DFT results

According to PBE, rutile SnO2 [P42/mnm] (remark: doubtful) has a static relative permittivity of 12.7. Experimentally, SnO2 (P42/mnm) has a static permittivity of 14 (cassiterite, natural mineral, dielectric-liquid separation method).
According to HSE06, monoclinic ordered Sc0.4In0.2Al0.4N [C2/m, no. 12] (remark: doubtful: it includes the strain energy of another functional's geometry) has a total energy minus that of the Imm2 configuration in which 37% of pairs are unlike of -0.758 meV/atom.
At the r²SCAN level, BaSrFeBiO6 [F-43m] (remark: not the ground state) shows a net magnetization of 0.30 μ_B/atom.
According to SCAN, MnP-type PdSi [Pnma] has a D(E) averaged from about 0.2 eV below to about 0.2 eV above EF of 0.260 states/eV per atom.
According to TPSS, NTi (fixed ScN cell) has a D(E) averaged from about 0.2 eV below to about 0.2 eV above EF of 0.551 states/eV per atom and an average vF of 5.753 10⁵ m/s.
According to PBE+D3, PbSnAs2 [R3m] (remark: doubtful: it includes the strain energy of another functional's geometry) has a formation energy per atom of 0.04 eV per atom.
At the PBEsol level, cubic HfO2 [Fm-3m, no. 225] shows a volume per atom of 10.5 Å^3/atom. Experimentally, HfO2 (Fm-3m) has a volume of 11.15 Å³/atom (diffraction).
At the PBEsol level, tetragonal Ba2O9SrTi3 [P4mm, no. 99] ((001) in-plane biaxial strain of +1.6%) shows a calculated smallest direct gap of 2.014 eV.
At the PBE level, trigonal Cd2Ge2Y [P-3m1, no. 164] shows a formation energy per atom of -0.31 eV per atom.
According to WC, cubic CaO3Ta [Pm-3m, no. 221] has a D(E) averaged from about 0.2 eV below to about 0.2 eV above EF of 0.239 states/eV per atom.
At the PBEsol level, tetragonal Cl10CoCs6Zn [I-42m, no. 121] (4.5 GPa) shows a relative volume variation of -17.44 %.
According to r²SCAN, Pb3Se2Te [C2/c] has a calculated Eg of 0.78 eV.
At the r²SCAN level, TiGeO4 [Pnc2] (on the lattice of SnGeO4) shows a nearest-neighbor distance averaged over all atoms of 1.921 angstrom and a mean distance d_avg of the 6 nearest atoms from the Ti site of 2.018 angstrom.
According to PBE, monoclinic NbO8TiV2 [C2/m, no. 12] ((010) in-plane biaxial strain of +0.8%) has an a of 9.422 angstrom, a unit-cell parameter b of 5.896 angstrom, a lattice parameter c of 4.711 angstrom, a theoretical density of 4.703 g/cc, a nearest-neighbor distance averaged over all atoms of 1.964 angstrom and a minimum first-shell coordination distance d_min of O of 1.956 angstrom.
According to LDA, rhombohedral CSi [R-3m, no. 166] has a calculated Eg of 0.00 eV. In the lab, CSi (4H, P63mc) shows a band gap of 3.26 eV (below 5 K).
According to PBE, rhombohedral ordered SnS0.5Se0.5 [R-3m, no. 166] (-3% (10-10) biaxial strain, out-of-plane dimension fixed) has a lowest q = 0 optical phonon frequency ν_opt (minus sign if imaginary) of 33.33 cm^-1.
According to SevenNet-l3i5 (machine-learned potential), orthorhombic Co2NiSi2V [Pmn21, no. 31] (2 GPa) has a volume per atom of 11.6 Å^3/atom.
At the PET-OMat-S (machine-learned potential) level, cubic Ag3Ta [Pm-3m, no. 221] (under uniaxial strain of -3% in the [111] direction) shows a volume per atom of 18.1 Å^3/atom.
According to SevenNet-l3i5 (machine-learned potential), tetragonal HgPPt5 [P4/mmm, no. 123] ((001) in-plane biaxial strain of +3.6%) has an E(ε) − E(0) of 30.30 meV/atom and a mean in-plane stress (negative in compression) of 7.710 GPa.
At the BLYP level, tetragonal Ca2CdNiO6 [P4/mmm, no. 123] (fixed Ca2CuNiO6 cell) shows a D(E) averaged from about 0.2 eV below to about 0.2 eV above EF of 0.746 states/eV per atom and a degree of spin polarisation around EF of -47.31 %.
At the PBEsol level, rhombohedral LaO12Sb5 [R-3m, no. 166] ((0001) in-plane biaxial strain of +1.5%) shows a calculated Eg of 3.06 eV.
According to PET-OMat-S (machine-learned potential), CsNaCd8Bi6 [Pmmm] has a lowest q = 0 optical phonon frequency ν_opt (minus sign if imaginary) of -51.85 cm^-1.
At the PBE level, trigonal CMoNZr [P3m1, no. 156] shows an a of 3.063 angstrom, a lattice parameter c of 5.751 angstrom, a theoretical density of 7.577 g/cc, a nearest-neighbor distance averaged over all atoms of 2.234 angstrom, a minimum first-shell coordination distance d_min of N of 2.242 angstrom and a first-shell N bond distance (max.) of 2.319 angstrom.
At the PBE0@PBE level, tetragonal Bi2ClO4Y [P4/mmm, no. 123] shows a calculated Eg of 3.05 eV. In experiments on it, the band gap is 2.5 eV (powder, diffuse reflectance).